Computed values

r²SCAN gives As2 Ba3 F4 Ru2 [I4/mmm] a volume of 20 Å³ per atom.
HSE06 predicts that NaBeAs [P63/mmc] has a net magnetic moment of 0.0 μB per atom.
r2SCAN+rVV10 predicts that Sc2ZrAs2Se2 [R-3m] has a formation energy of -1.6 eV per atom.
HSE06 gives Ba1 Pb1 Sr1 [F-43m] a calculated least direct gap of 0.67 eV.
r²SCAN predicts that TaOs4Ir3 [P-6m2] has a net magnetic moment of 0.0 μB per atom.
HSE06 with spin-orbit coupling predicts that ilmenite-type TlSbO3 [R-3] has a band gap with spin-orbit coupling in HSE06 of 3.18 eV, a spin splitting at the valence edge in HSE06 of 0.000 meV, a Rashba coefficient of the valence edge in HSE06 of 0.00 eV Å, a spin splitting at the conduction edge in HSE06 of 0.000 meV, a Rashba coefficient of the conduction edge in HSE06 of 0.00 eV Å and a valley splitting of the valence edge in HSE06 of 0.000 meV.
r²SCAN predicts that alpha-B6O has a formation energy of -0.7 eV per atom.
r2SCAN+U predicts that NiTeO3·H2O [Pmn21] has a density of 4.10 g/cm³ and an energy above competing phases of 16 meV/atom.
an optimally tuned hybrid (PBE-based, with a spin-orbit correction) predicts that CdMoO3(SeO3) [P21] has a calculated excess of the least direct gap over the band gap, by the optimally tuned hybrid of 0.19 eV.
r2SCAN+rVV10 predicts that O4 Pb1 W1 [I41/amd] has a volume of 17 Å³ per atom. When O4 Pb1 W1 (I41/a) is measured, the volume is 14.87 Å³/atom (1 K, diffraction).
r2SCAN+D3 predicts that Mg(OH)2·H2O [C2] has a volume of 8 Å³ per atom.
r²SCAN predicts that SrCaSi2N4 [Pc] has a density of 3.82 g/cm³ and a cohesive energy of 5.41 eV/atom.
r²SCAN predicts that Ga3 Sc2 [P4/m] has a shear modulus of 56 GPa and a Young's modulus of 134 GPa.
GGA-PBE gives N9 Si4 W3 [P3m1] a density of 7.12 g/cm³, an energy above competing phases of 85 meV/atom, a cohesive energy of 6.45 eV/atom and a states at Fermi level of 0.11 per eV per atom.
PBEsol+DMFT at 600 K with a fixed double counting, paramagnetic gives As1 Co1 Mn1 [Pnma] (double counting: fixed, kelvin: 600) a paramagnet's gap by DMFT of 0.0 eV, a paramagnet's largest lasting local moment along one axis by DMFT of 3.3 μB and a largest instantaneous local moment along one axis by DMFT of 3.50 μB.
r²SCAN predicts that Ga2 Li3 Ni1 [I41/amd] has a formation energy of -0.3 eV per atom.
r2SCAN+U+rVV10 predicts that Cl4 Fe1 Rb1 [P21] has a largest atomic moment of 3.90 μB, a magnetisation of 0.00 T and a lead of parallel spins over the best other order of -2 meV per magnetic atom.
HSE06 predicts that Cs1 Lu1 Mo2 O8 [P-3m1] has a volume of 22 Å³ per atom.
r²SCAN gives KPdOsCl7 [P42/mmc] a net magnetic moment of 0.0 μB per atom.
r²SCAN gives Ba3 O6 W1 [R-3] a formation energy of -2.9 eV per atom.
r²SCAN predicts that K1 Mn1 P1 [P4/nmm] has a calculated band gap of 1.2 eV.
r2SCANh predicts that Cs1 Fe1 O8 S2 [P-3] has a formation energy of -1.8 eV per atom.
r2SCAN+U predicts that Ni1 O8 Re2 [P-3m1] has a formation energy of -1.8 eV per atom.
r²SCAN predicts that Cs2RbCl3 [Immm] has an electronic permittivity by r2SCAN of 2.34.
GGA-PBE predicts that Cs6 Te2 Tl1 [Immm] has a formation energy of -0.7 eV per atom.
HSE06 predicts that Cu2AlBS4 [I-42m] has a calculated band gap of 2.6 eV.
HSE06 gives Cs1 O3 V1 [Pbcm] a calculated least direct gap of 4.74 eV.
HSE06 predicts that Cu1 Li1 Lu2 Se4 [R-3m] has a calculated least direct gap of 1.91 eV.
r2SCAN+rVV10 gives Mn1 Nb2 S4 [Pc] a largest altermagnetic splitting of 0.08 eV, a mean altermagnetic splitting of 0.018 eV and a lead of the best altermagnetic order over the best other of 1.6 meV per magnetic atom.
HSE06 gives Bi2 O2 Se1 [C2/m] a calculated band gap of 1.6 eV.
GGA-PBE predicts that CsAg2VTe4 [Pma2] has a volume of 41 Å³ per atom.
r²SCAN predicts that Mn1 O5 P1 Ti1 [C2/c] has a formation energy of -2.6 eV per atom.